First-principles data

## Cu3 Ge5 Sr2 in Ibam
r²SCAN results
formation energy: -0.4 eV/atom

## Al1 Cl6 I3 in C2/c
r²SCAN results
formation energy: -0.8 eV/atom

## In1 Ni2 Tm2 in Cmmm
r²SCAN results
formation energy: -0.6 eV/atom

## Dy1 Mn6 Sn6 in P6/mmm
r²SCAN results
formation energy: -0.2 eV/atom

## Mn2 Pd3 in Cmmm
r²SCAN results
formation energy: -0.5 eV/atom

## monoclinic gallium telluride
r2SCAN+rVV10 results
formation energy: -0.4 eV/atom
experimental value: formation enthalpy -0.40421 eV/atom (298 K, calorimetry)

## Fe2 Ge3 O8 in C2/m
HSE06 results
formation energy: -1.7 eV/atom

## Bi2 Ca1 Zn1 in P4/nmm
r2SCAN+rVV10 results
formation energy: -0.5 eV/atom

## HgZn3Te4 in Pmn21
r²SCAN results
formation energy: -0.5 eV/atom

## Cd2 Mg1 Te4 Zn1 in I4̄2m, non-spin-polarized
r2SCAN+rVV10 results
formation energy: -0.6 eV/atom

## Rh3InSnSe2 in R-3m
r2SCAN+rVV10 results
formation energy: -0.5 eV/atom

## Sr3Au11 in Immm
r²SCAN results
formation energy: -0.6 eV/atom

## D03-ordered triiron aluminide
r²SCAN results
formation energy: -0.1 eV/atom
experimental value: formation enthalpy -78 kJ/mol (assessed experimental data)

## sapphire (alumina)
r2SCAN+rVV10 results
formation energy: -3.4 eV/atom
experimental value: formation enthalpy -1675.7 kJ/mol (corundum, single crystal, 298.15 K, combustion calorimetry)

## Al7 As8 Bi1 Ga8 P8 in P1
r2SCANh results
formation energy: -0.5 eV/atom

## Ag1 Li1 S4 Si1 Sr1 in I4̄
r²SCAN results
formation energy: -1.3 eV/atom

## La24GaAl7O48 in Cm
HSE06 results
formation energy: -3.4 eV/atom

## Al1 Ga1 O3 in Pna2₁
r2SCAN+rVV10 results
formation energy: -2.7 eV/atom

## HfTaN2 in C2/m, no spin
r²SCAN results
formation energy: -1.5 eV/atom

## Ag1 S2 Y4 in Cmcm
r²SCAN results
formation energy: -1.4 eV/atom

## Ba2 Cr1 Nb1 O6 in P6₃/mmc
r²SCAN results
formation energy: -3.1 eV/atom

## HfTa3C4 in P2/c
r²SCAN results
formation energy: -0.8 eV/atom

## Hf4 N6 Sr1 in Cmcm
r²SCAN results
formation energy: -1.8 eV/atom

## Mo2 O11 Se2 Sr1 in P1̄
r2SCAN+rVV10 results
formation energy: -1.9 eV/atom

## In4 Li1 Pt1 in I4/mcm
r2SCAN+rVV10 results
formation energy: -0.4 eV/atom

## spinel CdFe2O4 in Fd-3m
HSE06 results
formation energy: -1.6 eV/atom
experimental value: formation enthalpy -1065 kJ/mol (298 K)

## Hg5In2S8 in C2
r²SCAN results
formation energy: -0.4 eV/atom

## Zn5 Zr3 in Cmcm
r2SCAN+rVV10 results
formation energy: -0.3 eV/atom

## Ag8Cd4TiSi3Te8Se8 in C2
r2SCAN+rVV10 results
formation energy: -0.3 eV/atom

## GaNbO₄ (gallium niobate) in C2/m
r²SCAN results
formation energy: -2.6 eV/atom

## Sr3Mg8Sc(PO4)8 in P3
PBE0 results
formation energy: -2.8 eV/atom

## Ag1 As1 K2 in Cmcm
r²SCAN results
formation energy: -0.5 eV/atom